Computed values

Formula & Space group & Case & Functional & Remark & Result & measured \\
\hline
Pb₆ZnS₂Se₅ & R3m, #160 & - & optB88-vdW+U & - & theoretical lowest direct bandgap 1.210 eV & - \\
K₄SnPbSe₂Te₂ & Pm, #6 & - & HSE06 hybrid DFT & - & theoretical lowest direct bandgap 1.704 eV & - \\
YGe₂NbO₈ & I4̄, #82 & - & CAM-B3LYP & - & theoretical lowest direct bandgap 7.824 eV; G_Hill 92.97 GPa; modulus of elasticity (Hill average) 244.3 GPa; single-crystal elastic constant C11 410.6 GPa; single-crystal elastic constant C12 179.7 GPa; single-crystal elastic constant C13 138.4 GPa & - \\
ordered Mg₀.₅Hg₀.₅C₂N₂S₂ & I4̄, #82 & using the CdHgC₄N₄S₄ cell parameters & DD-RSH-CAM & - & theoretical lowest direct bandgap 5.255 eV & - \\
ordered BaTe₀.₂₅Se₀.₇₅ & R3̄m, #166 & - & RS-DDH & - & theoretical lowest direct bandgap 3.193 eV & - \\
ordered PbS₀.₁₂₅Se₀.₃₇₅Te₀.₅ & R3̄m, #166 & - & HSE12s+SOC & - & theoretical lowest direct bandgap 0.177 eV & - \\
ordered Mg₀.₆Zn₀.₄Se & I4̄m2, #119 & under uniaxial strain of +1% in the [110] direction & HISS & - & theoretical lowest direct bandgap 3.409 eV & - \\
ZrNiGe half-Heusler & - & -1.5% (001) biaxial strain & LDA (VWN) & - & theoretical lowest direct bandgap 0.906 eV & - \\
rhombohedral BaBiO₃ & - & +0.75% (112̄0) biaxial strain & HSE03 & doubtful: the cells may differ in a second way, such as a distortion that only some of them made, so their differences needn't come from the stated change & theoretical lowest direct bandgap 1.604 eV & - \\
orthorhombic perovskite KNbO₃ & - & -0.8% (010) biaxial strain & HSE06 hybrid DFT & - & theoretical lowest direct bandgap 4.415 eV & - \\
ScCuTe₂ & P4̄2₁m, #113 & - & evGW0@r2SCAN & - & theoretical lowest direct bandgap 1.119 eV & - \\
NaY₂AgSe₄ & P2/m, #10 & at p = 2 GPa & DFT (PBEsol) & - & theoretical lowest direct bandgap 1.744 eV & - \\
wurtzite CdS & P63mc & +0.75% shear strain between [0001] and [1-100] & DFT (PBEsol) & - & theoretical lowest direct bandgap 1.083 eV & unstrained CdS (P63mc): band gap = 2.42 eV \\
tetragonal HfO₂ & - & +1.5% (110) biaxial strain & WC & - & theoretical lowest direct bandgap 4.634 eV & unstrained HfO2 (phase not stated): smallest direct gap = 5.9 eV \\
Ga₂SeTe₂ & Cc, #9 & - & HSE06 hybrid DFT & - & theoretical lowest direct bandgap 2.034 eV & Ga2SeTe2 (defect zincblende with ordered vacancy planes, F-43m): band gap = 1.22 eV (optical transmission and reflectance) \\
In4AlP4Sb & Imm2 & -0.75% uniaxial strain along [010] & HSE06 hybrid DFT & - & theoretical lowest direct bandgap 0.961 eV; strain energy per atom 0.438 meV/atom; longitudinal stress in uniaxial tension (+) or compression (−) -0.714 GPa & - \\
MgZn3Te4 & P-43m & +3% biaxial strain in the (110) plane, other dimensions held & DD-RSH-CAM & - & theoretical lowest direct bandgap 2.322 eV & unstrained MgZn3Te4 (alloy, F-43m): band gap = 2.4 eV (UV-vis-NIR transmittance) \\
InTe & R3m & - & HSE06+D3(BJ) & - & theoretical lowest direct bandgap 0.979 eV & InTe (I4/mcm): band gap = 0.22 eV (polycrystal, optical absorption) \\
BAl2N3 & Cmc21 & - & HSE06 hybrid DFT & - & theoretical lowest direct bandgap 6.205 eV & - \\
Rb₂KTcO₄ & I4̄, #82 & at p = 2.5 GPa & r2SCAN0 & - & theoretical lowest direct bandgap 3.643 eV & - \\
MgMoN₂ & P6₃/mmc, #194 & +1.5% (101̄0) biaxial strain & DFT (PBEsol) & - & theoretical lowest direct bandgap 1.581 eV & - \\
Bi4SeTe5 & C2/m & - & HISS & - & theoretical lowest direct bandgap 0.534 eV & - \\
FrCs₃I₄ & Cmmm, #65 & - & DD-RSH-CAM & - & theoretical lowest direct bandgap 6.496 eV & - \\
AlBN₂ & P4̄m2, #115 & at p = 2 GPa & DD-RSH-CAM & - & theoretical lowest direct bandgap 5.310 eV & - \\